Calculated properties

In2V2O7 (C2/m, no. 12) | B1WC | calculated widest gap near the Fermi level: 2.093 eV | largest spin moment on one atom: 1.040 μB
YI3, neutral I-site vacancy (V_I) (2-fold site) in a sheet, 32-atom supercell | HSE06 hybrid DFT | calculated widest gap near the Fermi level: 1.902 eV | net spin moment of the cell: 1 μB | largest spin moment on one atom: 0.240 μB
lithium niobate-type ZnGeO3, Rh on the Zn site (Rh_Zn), on 1 of 8 sublattice sites | AM05 (remark: doubtful) | calculated widest gap near the Fermi level: 0.712 eV
In2Al4As5Sb (P3m1), Ga substituting for Al (site 2 of 4), 1 in 16 | HSE06 hybrid DFT | calculated widest gap near the Fermi level: 1.036 eV | calculated gap between filled and empty levels: 1.036 eV
Cu2CdGeSe4 (Pmn21), Te substituting for Se (site 3 of 3), 1 in 16 | PBE0 (remark: doubtful) | calculated widest gap near the Fermi level: 1.592 eV [expt.: undoped Cu2CdGeSe4 (Pmn21): band gap = 1.27 eV (powder, external quantum efficiency edge)]
In2Al2PAs3 (P-4m2, no. 115), neutral antisite In on the Al sublattice (In_Al), 32-atom supercell | r²SCANh | calculated widest gap near the Fermi level: 1.809 eV | calculated gap between filled and empty levels: 1.809 eV
LiYW2O8 (P2/c, no. 13), neutral O-site vacancy (V_O) (site 4 of 4), 48-atom supercell | DFT (PBEsol) | calculated widest gap near the Fermi level: 2.600 eV | calculated gap between filled and empty levels: 0.978 eV
Hg2NiTeO6 (R-3, no. 148), neutral Hg-site vacancy (V_Hg), 40-atom supercell | HSE06 hybrid DFT (remark: not the ground state) | calculated widest gap near the Fermi level: 1.278 eV | calculated gap between filled and empty levels: 0.103 eV | net spin moment of the cell: 10 μB | largest spin moment on one atom: 1.847 μB
orthorhombic perovskite LaInO3, As on the O site (As_O) (3-fold site), on 1 of 24 sublattice sites | DSH (remark: doubtful) | calculated widest gap near the Fermi level: 2.148 eV
InGa3Se2S2 (P-3m1), neutral In vacancy, 48-atom cell | HSE06+D3(BJ) (remark: doubtful) | calculated widest gap near the Fermi level: 0.261 eV
BeHgGeSe4 (I-4), In substituting for Ge, 1 in 5 | r2SCAN meta-GGA | calculated widest gap near the Fermi level: 1.168 eV | calculated gap between filled and empty levels: 0.000 eV
Ag2ZnSiO4 (Pc, no. 7), Se on the Zn site (Se_Zn), on 1 of 4 sublattice sites | DFT (PBEsol) | calculated widest gap near the Fermi level: 0.671 eV | calculated gap between filled and empty levels: 0.671 eV